| Formula | Space group | Case | Functional | Remark | Result | experiment |
|---|---|---|---|---|---|---|
| monoclinic CuNb2Te4 | No. 6 | - | r2SCAN+rVV10 | - | mean ε2 of the transitions between bands from 800 to 2500 nm 17.0; mean absorption of a small sphere in water from 700 to 1350 nm 6.7 μm² per μm³; mean absorption of a small sphere in water from 400 to 700 nm 9.9 μm² per μm³ | - |
| monoclinic Hf2S3Te3 | No. 6 | - | r2SCAN+rVV10 | - | volume 25.3 Å³ per atom | - |
| tetragonal AlF5K2 | No. 123 | - | HSE06 | - | calculated least direct gap 8.83 eV | - |
| hexagonal GeRe2V3 | No. 194 | - | r²SCAN | - | net magnetic moment 0.00 μB per atom | - |
| Ca2Ga2S5 | Pbca | (101) surface | r²SCAN | - | surface energy 0.59 J/m² | - |
| monoclinic Cu2Ga2S3Se | No. 5 | - | HSE06 | - | calculated band gap 1.94 eV | CuGaS1.5Se0.5 (alloy, I-42d): band gap 2.29 eV (experimental value quoted from Samanta) |
| rhombohedral Mo6PbS8 | No. 148 | (10-11) surface plane | r²SCAN | - | work function 4.52 eV | - |
| monoclinic KS4SiY | No. 4 | - | r²SCAN | - | net magnetic moment 0.00 μB per atom | - |
| LiLa2TaO6 | P21/c | - | HSE06 | - | calculated band gap 5.64 eV | - |
| Nd2Rh2Pd4B | P4/mmm | (001) surface | r²SCAN | - | surface energy 1.72 J/m² | - |
| wurtz-stannite AgCd2GaS4 | - | - | HSE06 | - | calculated band gap 2.22 eV | band gap 2.28 eV (single crystal, 297 K, optical absorption edge) |
| orthorhombic Ca3HgO4 | No. 59 | (011) surface plane | r²SCAN | perhaps lowered by a distortion | surface energy 0.51 J/m² | - |